DFT results

PET-OMat-S (machine-learned potential) predicts that AgPtTi4 (P4/mmm, tetragonal) has a volume of 17 Å³ per atom.
DFT-PBEsol gives MgCaSrN6C6O6 (R3, rhombohedral) a bulk modulus of 71 GPa.
DFT-r2SCAN gives ZnAgIn2Ba (I4mm, tetragonal) (lattice parameters set to BaMg2AgZn values) (remark: without LO-TO splitting) a highest zone-center phonon frequency of 133 cm⁻¹.
DFT (LDA) predicts that Sr2SH2 (P-3m1, trigonal) has a theoretical smallest direct gap of 2.793 eV.
DFT-PBEsol gives RuGa2 (Fddd) (at 3 GPa) a lowest optical phonon at the zone centre (negative if imaginary) of 81.17 cm⁻¹.
DFT-HSE06 predicts that Al3Ti (P63/mmc, hexagonal) has a density of states within about 0.2 eV of the Fermi level of 0.418 states/eV per atom.
HSE06@PBE gives NaBaP (P-62m) a theoretical smallest direct gap of 1.561 eV.
HSE12s predicts that MoV2N3 (R32, rhombohedral) has a density of states within about 0.2 eV of the Fermi level of 0.288 states/eV per atom, a shear modulus (Hill average) of 296.7 GPa, a Young's modulus (Hill average) of 716.3 GPa, an elastic constant C11 of 772.4 GPa, an elastic constant C12 of 201.9 GPa and an elastic constant C13 of 181.9 GPa.
LDA (VWN) predicts that CdAl2 (Fm-3m) has a theoretical band gap of 0.0 eV.
DFT-PBEsol gives CuSbN2 (I-42d, tetragonal) a bulk modulus of 143 GPa.
rMS-RPBEl predicts that Pd4PtNiMg6 (I4/mmm, tetragonal) (-0.8% uniaxial strain parallel to [001]) has a theoretical band gap of 0.0 eV.
Measurements on NbPd3 (I4/mmm) find a volume of 14.90 Å³/atom (diffraction). DFT-HSE06 predicts that D022 NbPd3 (I4/mmm) has a volume of 15 Å³ per atom.
In the lab, Mg0.5Zn0.5O (alloy, P63mc) shows a band gap of 4.5 eV (film). DFT-HSE06 gives ordered Mg0.5Zn0.5O (P-6m2, hexagonal) (at a pressure of 4 GPa) a theoretical smallest direct gap of 3.755 eV.
In the lab, SnTi3 (Cmcm) shows a = 5.87, b = 10.37, c = 4.76 Å (93 K, powder X-ray diffraction, on the paper's own axes). In the lab, SnTi3 (P63/mmc) shows a density of 6 g/cm³. DFT-r2SCAN gives orthorhombic SnTi3 a lattice constant a of 5.733 Å, a lattice constant b of 10.49 Å, a lattice constant c of 4.735 Å, a density of 6.117 g/cm³, a mean distance to the nearest neighbour of 2.818 Å and a mean distance from Sn to its 12 nearest neighbours of 2.940 Å.
r²SCAN+D3(BJ) predicts that Ga2TeSH2 (P1, triclinic) has a mean electron effective mass of 0.33 electron masses.
DFT-r2SCAN gives Ga2Sc6O (Fm-3m, cubic) (lattice parameters set to Sc6Al2O values) a mean distance to the nearest neighbour of 2.397 Å and a mean distance from the Ga site to its 12 nearest neighbours of 3.121 Å.
DFT-r2SCAN predicts that In2Cu2Ni2TiZr (P-4m2, tetragonal) (lattice parameters set to ZrTiPd2Cu2In2 values) has a mean distance to the nearest neighbour of 2.743 Å and a mean distance from the Ni site to its 14 nearest neighbours of 2.958 Å.
In the lab, InS (orthorhombic, Pnnm) shows a smallest direct gap of 2.58 eV (single crystal, 10 K, optical absorption). sX-LDA gives InS (P63/mmc, hexagonal) a theoretical smallest direct gap of 1.134 eV.
DFT-r2SCAN gives Al2CuNiZn2Ti2 (P-4m2, tetragonal) a resistivity at 300 K of 47 μΩ cm.
DFT-r2SCAN gives Zr5Te (C2/m) a density of states within about 0.2 eV of the Fermi level of 0.969 states/eV per atom.
SOGGA predicts that AlNiZnHf (P63mc, hexagonal) has a density of states within about 0.2 eV of the Fermi level of 0.343 states/eV per atom.
BEEF-vdW gives SnGe3Si6 (Imm2) a formation energy of 0.1 eV per atom.
rev-vdW-DF2 predicts that Pt2Si (I4/mmm) (+2% uniaxial strain along [001]) has a density of states within about 0.2 eV of the Fermi level of 0.251 states/eV per atom, a mean Fermi velocity of 10.65 10⁵ m/s, an energy relative to the unstrained cell of 3.287 meV/atom and a uniaxial stress, positive in tension of 3.330 GPa.
DFT-HSE06 gives CuAgZr2 (P4/mmm, tetragonal) (remark: without LO-TO splitting) a highest zone-center phonon frequency of 175 cm⁻¹.